Simulation summary

Al₄GaP₃As₂ (R3m, no. 160) by LDA => average volume per atom 21.0 Å^3/atom
Tl3OI (Pm-3m) by HSE06 => average volume per atom 30.6 Å^3/atom
NbRh2Hg (I4/mmm), -2% biaxial strain in the (001) plane by BEEF-vdW => average volume per atom 16.3 Å^3/atom
Lu₄O₄HF₃ (Pm, no. 6) by SevenNet-l3i5 (machine-learned potential) => average volume per atom 12.4 Å^3/atom
MoTiTa₂P₄ (P3m1, no. 156) by PET-MAD-S 1.6 (machine-learned potential) => average volume per atom 15.2 Å^3/atom
AuRbC₂ (P4/mmm, no. 123), -4.5% axial strain in the [001] direction by PBEsol => average volume per atom 24.6 Å^3/atom
ZnAuPd (Cm, no. 8), ε_biax = -1.5% in the (001) plane by PBEsol => average volume per atom 14.8 Å^3/atom
Ta2NbS6 (Cm) by r2SCAN+D3(BJ) => average volume per atom 19.4 Å^3/atom
AgNi2Ga (P4/mmm) by MACE-MPA-0 (machine-learned potential) => average volume per atom 13.3 Å^3/atom
ordered Mg₀.₅Cd₀.₅S (P4̄m2, no. 115) by vdW-DF-cx => average volume per atom 23.8 Å^3/atom
B2 CuPd, ε_biax = -0.5% in the (111) plane by LDA => average volume per atom 12.6 Å^3/atom [experimental value: unstrained CuPd (Pm-3m): volume = 13.34 Å³/atom (diffraction)]
Cu2HgSnS4 (I-42m) by PBEsol => average volume per atom 20.8 Å^3/atom
Tl₄O₄ClFI₂ (Fmm2, no. 42) by r2SCAN+rVV10 => average volume per atom 22.4 Å^3/atom
AuAgSrBaO₄ (P1̄, no. 2) by AM05 => average volume per atom 16.6 Å^3/atom
Al₃GaN₃As (Cm, no. 8) by SevenNet-0 (machine-learned potential) => average volume per atom 13.8 Å^3/atom
Al₂Ag₂SSe₃ (C2, no. 5) by LDA => average volume per atom 22.4 Å^3/atom